LaNi5P3 (space group Cmcm) / DFT-r2SCAN / V/N 13 Å³ per atom [observed: volume = 13.62 Å³/atom (diffraction)]